Computed values

DFT-PBEsol run on orthorhombic Li₂PbO₃ [Cmc2₁], using the Li₂GeO₃ cell parameters (remark: doubtful) finished: static dielectric constant = 12.1
DFT-PBEsol run on Au2SnSb [P4/mmm] finished: volume = 22.6 Å³ per atom
DFT-PBEsol run on rhombohedral Fe₃C [R3̄c], 120° magnetically ordered state finished: mean distance to the nearest neighbour = 1.884 Å
hybrid DFT (HSE06) run on tetragonal Bi₂O₃ [P4̄2₁c], +0.5% uniaxial deformation along [110] finished: lattice constant a = 7.907 Å, lattice constant c = 5.663 Å, density = 8.742 g/cm³, mean distance to the nearest neighbour = 2.102 Å, shortest distance from O to its first shell of neighbours = 2.098 Å, longest distance from O to its first shell of neighbours = 2.370 Å [measured: unstrained Bi2O3 (P-421c): a = 7.739, c = 5.636 Å (diffraction); unstrained Bi2O3 (β, tetragonal, P-421c): density = 9.14 g/cm³]
r2SCAN+D3(BJ) run on SO3 [P-421c] finished: volume = 13.0 Å³ per atom [measured: SO3 (Pna21): volume = 14.34 Å³/atom (diffraction)]
DFT (r2SCAN) run on Hf2NbGa [Cmcm], on the lattice of Hf2NbAl finished: elastic Debye temperature = 261.2 K
r2SCAN+D3(BJ) run on triclinic C₃H₆N₁₀O₃ [P1], at 6 GPa finished: change in volume = -15.82 %
hybrid DFT (HSE06) run on Sc5SiTe4 [I4/m] finished: density of states within about 0.2 eV of the Fermi level = 0.499 states/eV per atom
hybrid DFT (HSE06) run on hexagonal ScAgNiGa [P6̄m2] finished: calculated band gap = 0.00 eV
DFT (r2SCAN) run on orthorhombic Ni₃Pt₉Al₄ [Amm2] finished: density = 15.26 g/cm³, mean distance to the nearest neighbour = 2.566 Å, lattice constant a = 7.903 Å, lattice constant b = 7.592 Å, lattice constant c = 7.399 Å, mean distance from the Ni site to its first shell of neighbours = 2.701 Å
DFT (r2SCAN) run on monoclinic HfTi₂Zn₂Al₂ [P2/m] finished: volume = 16.2 Å³ per atom
B3LYP run on orthorhombic SnGaBO₄ [Pnma] finished: calculated band gap = 4.49 eV
hybrid DFT (HSE06) run on orthorhombic Sc₂CoAs [Amm2], +1.2% isotropic strain within the (010) plane finished: energy relative to the unstrained cell = 3.779 meV/atom, mean in-plane stress, positive in tension = 2.908 GPa
DFT (r2SCAN) run on YTaO4 [P-4m2], on the lattice of BiTaO4 (remark: doubtful) finished: mean electron effective mass = 0.78 electron masses
r2SCAN+D3(BJ) run on GaBiS [C2/m], +0.5% biaxial strain in the (100) plane finished: calculated smallest direct gap = 0.357 eV
TM run on tetragonal CrPt₅ [P4/mmm] finished: net magnetic moment = 0.16 μB per atom
DFT (LDA) run on orthorhombic TaVW₆ [Cmmm] (remark: doubtful: it includes the strain energy of another functional's geometry) finished: formation energy = -0.06 eV per atom
DFT-PBEsol run on K2GeBr6 [I4/m] finished: calculated band gap = 0.99 eV
DFT-PBEsol run on monoclinic Bi₅SiS₅ [C2/m] finished: volume = 25.9 Å³ per atom
TM run on L12 Pd3Sn [Pm-3m], -1% biaxial strain in the (001) plane finished: energy relative to the unstrained cell = 3.110 meV/atom, mean in-plane stress, positive in tension = -2.482 GPa
SOGGA run on TaVNi6 [Pmm2], +3.6% biaxial strain in the (010) plane, other dimensions held finished: density of states within about 0.2 eV of the Fermi level = 0.792 states/eV per atom, energy relative to the unstrained cell = 47.19 meV/atom, mean in-plane stress, positive in tension = 17.15 GPa
vdW-DF-C09 run on orthorhombic SbB₂NAs₂ [Imm2] finished: density of states within about 0.2 eV of the Fermi level = 0.234 states/eV per atom
DFT (r2SCAN) run on tetragonal Ru₂Ir₉Co [P4/mmm] finished: volume = 13.9 Å³ per atom
DFT (r2SCAN) run on monoclinic Ga₄GeSe₃ [P2/c] finished: formation energy = -0.26 eV per atom